Simulation summary

formula & space group & case & theory & electron affinity [eV] & observed \\
\hline
InAl$_2$N$_3$ (11$\bar{2}$0) surface & P3m1 & 4.9 Å thin film & r²SCAN & 4.0 & - \\
Li$_3$LaBi$_2$ (10$\bar{1}$0) surface & P$\bar{3}$m1 & 16.2 Å thin film & r²SCAN & 3.5 & - \\
Ba3GaN3 & P63/m & (0001) surface, 14.2 Å film & GGA-PBEsol & 2.4 & - \\
Ga$_3$P$_2$As (010) surface & Imm2 & 11.7 Å thin film & DFT-LDA & 4.5 & - \\
LaCuOSe (lanthanum copper oxyselenide) & P4/nmm & (100)-oriented surface, 8.0 Å thin film & PBE+U+D3 & 2.0 & - \\
Ta2Se5 & Pmmn & sheet, 2 layers & GGA-PBE & 5.4 & - \\
wurtzite InN & P63mc & (10-10) surface, 12.3 Å film & GGA-PBE & 4.9 & InN (P63mc): electron affinity = 5.8 eV (approximate) \\
AlSb & F-43m & (110) surface, 8.7 Å film & GGA-PBEsol & 4.2 & electron affinity = 3.6 eV ((110) face, photoelectric threshold minus the band gap) \\